When PdNi3 (R-3m) is calculated with MACE-MPA-0 (machine-learned potential) (remark: without LO-TO splitting), the highest zone-center phonon is 272 cm⁻¹. When an atomically thin sheet of ReMoS4 is calculated with DFT-PBEsol, the formation energy is -0.67 eV per atom. We ran DFT-r2SCAN on fluorite-type cobalt disilicide (Fm-3m) (+2% biaxial strain parallel to (001)) and found that its density of states within about 0.2 eV of the Fermi level is 0.329 states/eV per atom and its mean Fermi velocity is 7.730 10⁵ m/s. We ran rigid-ion Morse (force field) on BaCaTi2O6 (Imm2) (remark: doubtful) and found that its volume is 12.2 Å³ per atom. We ran WC on K2TaNbO6 (Fm-3m) and found that its theoretical smallest direct gap is 1.658 eV. We ran DFT-PBEsol on PbSi3 (P-3m1) and found that its density of states within about 0.2 eV of the Fermi level is 0.176 states/eV per atom. We ran vdW-DF-cx on TiSiO4 (titanium orthosilicate) (C2) (at p = 4 GPa) (remark: doubtful) and found that its hole mass (harmonic mean over directions) is 3.663 m_e. When InAgHf2O6 (I-42m) is calculated with SevenNet-0 (machine-learned potential), the lowest optical phonon at the zone centre (negative if imaginary) is -185.3 cm⁻¹. We ran DFT-PBEsol on Al4NSb3 (P-4m2) and found that its volume is 22.7 Å³ per atom. We ran DFT (LDA) on P (elemental phosphorus) (Cmce) (biaxially strained by +2.4% in the (010) plane, cell otherwise fixed) and found that its density of states within about 0.2 eV of the Fermi level is 0.045 states/eV per atom. When GaP (F-43m) is measured, the electron mass is 0.25 m_e (n-type, cyclotron mass, B along [100], pulsed-field cyclotron resonance). When GaP (gallium monophosphide) (shear strain of +1.5% between the [110] and [001] directions) is calculated with PBEsol+D3(BJ) (remark: doubtful), the electron effective mass is 0.32 electron masses. When cubic Heusler Mn3Ge is calculated with DFT-PBEsol (remark: doubtful), the volume is 11.4 Å³ per atom. When hcp thulium (P6_3/mmc) (-1.5% biaxial strain parallel to (0001)) is calculated with DFT (LDA), the strain normal to the (0001) plane is 0.329 %. When ZrI4 (zirconium(IV) iodide) (P2/c) is calculated with rev-vdW-DF2, the volume is 40.4 Å³ per atom. When ScBa2TaO6 (Amm2) (on the lattice of ScPb2TaO6) is calculated with DFT-PBE, the hole mass (harmonic mean over directions) is 1.701 m_e. When HfWO4 (P2_1/c) is calculated with DFT (LDA), the density of states within about 0.4 eV of the Fermi level is 0.555 states/eV per atom. We ran PET-OMAD-S+D3(BJ) (machine-learned potential) on BaPbTi2O6 (Fm-3m) and found that its lowest optical phonon at the zone centre (negative if imaginary) is -125.6 cm⁻¹. We ran DFT-PBEsol on Ti2NbCN2 (Amm2) (-1% biaxial strain parallel to (100)) and found that its density of states within about 0.4 eV of the Fermi level is 0.361 states/eV per atom, its energy relative to the unstrained cell is 5.009 meV/atom and its mean in-plane stress, positive in tension is -8.041 GPa. When Hf2SiN4 (Cc) is calculated with SevenNet-0 (machine-learned potential), the formation energy is -1.40 eV per atom. When HfSi3C2Ge2 (P3m1) is calculated with rev-vdW-DF2, the volume is 15.5 Å³ per atom. When ScGa3O6 (Cm) (+0.8% biaxial strain in the (001) plane) is calculated with DFT-PBEsol, the theoretical band gap is 2.77 eV. In the lab, unstrained SrSnO3 (Pnma) shows a volume of 13.13 Å³/atom (diffraction). When cubic strontium tin oxide (Pm-3m) (+2% [111] uniaxial strain) is calculated with TPSS, the volume is 13.8 Å³ per atom. We ran SevenNet-0 (machine-learned potential) on WSTe (P-6m2) (remark: doubtful: it includes the strain energy of another functional's geometry) and found that its formation energy is -0.41 eV per atom. We ran DFT-r2SCAN on Cd4ZnSe5 (I-4m2) (-0.8% [001] uniaxial strain) and found that its theoretical band gap is 1.12 eV.